DFT results

Cr4AlN3 (P6_3/mmc), same cell size and shape as Ti4AlN3
functional: HSE06 hybrid DFT
total magnetic moment per atom: 1.5 Bohr magnetons per atom

UV2O6 (C2/m)
functional: PBEsol+SOC
total magnetic moment per atom: 0.4 Bohr magnetons per atom

V4Rh4As3P (Pm)
functional: r2SCAN meta-GGA
total magnetic moment per atom: 0.4 Bohr magnetons per atom

Fe2PtAl3 (P4/mmm)
functional: LAK
total magnetic moment per atom: 0.6 Bohr magnetons per atom

CoPd7Pt (Imm2), moments aligned ferromagnetically
functional: DFT (PBEsol)
total magnetic moment per atom: 0.5 Bohr magnetons per atom

C30H16N9 (P-1), at a pressure of 2 GPa
functional: BEEF-vdW
total magnetic moment per atom: 0.0 Bohr magnetons per atom

PuSe2 (plutonium diselenide) (P4/nmm)
functional: DFT-LDA
total magnetic moment per atom: 1.6 Bohr magnetons per atom

Pb2NiF6 (P-3m1), on the lattice of Ba2NiF6
functional: MN15
total magnetic moment per atom: 0.2 Bohr magnetons per atom

CrPt6Cu (Fm-3m), at a pressure of 4 GPa
functional: r2SCAN meta-GGA
total magnetic moment per atom: 0.4 Bohr magnetons per atom

Fe3Co2Al3 (R3m), at a pressure of 3 GPa
functional: AM05
total magnetic moment per atom: 0.4 Bohr magnetons per atom

VSnO4 (I4_1md), ++−− spin pattern
functional: optPBE-vdW
total magnetic moment per atom: 0.0 Bohr magnetons per atom

LaCoNb2O7Br (P4/mmm), biaxially strained by -1.5% in the (001) plane
functional: DFT (PBEsol)
total magnetic moment per atom: 0.2 Bohr magnetons per atom

TiCo2 (Cmmm)
functional: r2SCAN meta-GGA
remark: doubtful
total magnetic moment per atom: 0.4 Bohr magnetons per atom

MnGe (manganese monogermanide) (P6/mmm)
functional: BEEF-vdW
total magnetic moment per atom: 1.0 Bohr magnetons per atom
experiment: MnGe (cubic B20 (FeSi type), P213): saturation moment per atom 1 μB (ceramic, high-field magnetisation)

BaV3O8 (C2/m), +2% (001) biaxial strain, out-of-plane dimension fixed
functional: BEEF-vdW
total magnetic moment per atom: 0.1 Bohr magnetons per atom

FeRhNi4 (Amm2), biaxially strained by +1% in the (001) plane
functional: BEEF-vdW
total magnetic moment per atom: 1.0 Bohr magnetons per atom

Ti3Cu2In3 (P-62m), biaxially strained by +0.8% in the (0001) plane
functional: DFT (PBEsol)
total magnetic moment per atom: 0.0 Bohr magnetons per atom

Fe5CoNi4 (Cmmm)
functional: mBEEF
total magnetic moment per atom: 1.8 Bohr magnetons per atom

Pu2Rh2In (P4/mbm), [110], [001] shear strain component = +1.5%
functional: r2SCAN meta-GGA
total magnetic moment per atom: 2.0 Bohr magnetons per atom

MnPdS2 (R-3m)
functional: r2SCAN meta-GGA
remark: doubtful: it relaxed to a cell whose proportions differ from the given one's by over 8%
total magnetic moment per atom: 0.8 Bohr magnetons per atom

Ti2NbMoSe8 (Cm), +1.5% (100) biaxial strain, out-of-plane dimension fixed
functional: rVV10
total magnetic moment per atom: 0.1 Bohr magnetons per atom

C8H20AsLiO4 (C2/c), at a pressure of 9 GPa
functional: r2SCAN+rVV10
total magnetic moment per atom: 0.1 Bohr magnetons per atom

Ag2FeCuP2O8 (P-4), on the lattice of Ag2FeCuAs2O8
functional: HSE06 hybrid DFT
remark: doubtful: it relaxed to a cell whose proportions differ from the given one's by over 8%
total magnetic moment per atom: 0.4 Bohr magnetons per atom

RbVS2 (R-3m)
functional: HSE06 hybrid DFT
total magnetic moment per atom: 0.5 Bohr magnetons per atom

La2MnAlSe6 (Fm-3m)
functional: r2SCAN meta-GGA
total magnetic moment per atom: 0.4 Bohr magnetons per atom

FeAsO4 (ferric arsenate) (C2)
functional: mBEEF
total magnetic moment per atom: 0.0 Bohr magnetons per atom

TiCrIr6 (P4/mmm)
functional: DFT (PBEsol)
total magnetic moment per atom: 0.1 Bohr magnetons per atom

CrSCl (chromium sulfide chloride) (Pmmn), biaxially strained by +1% in the (001) plane
functional: TASK
total magnetic moment per atom: 1.0 Bohr magnetons per atom

Ca2GdIr (Cmcm)
functional: rVV10+U
total magnetic moment per atom: 1.8 Bohr magnetons per atom

MnPbSb2O8 (Cmmm), same cell size and shape as MnSnSb2O8
functional: rMS-RPBEl
total magnetic moment per atom: 0.4 Bohr magnetons per atom

Pd3Ni4 (Imm2), moments aligned ferromagnetically
functional: r2SCAN-L
total magnetic moment per atom: 0.6 Bohr magnetons per atom

MnNiGa2 (P4/mmm)
functional: WC
total magnetic moment per atom: 0.5 Bohr magnetons per atom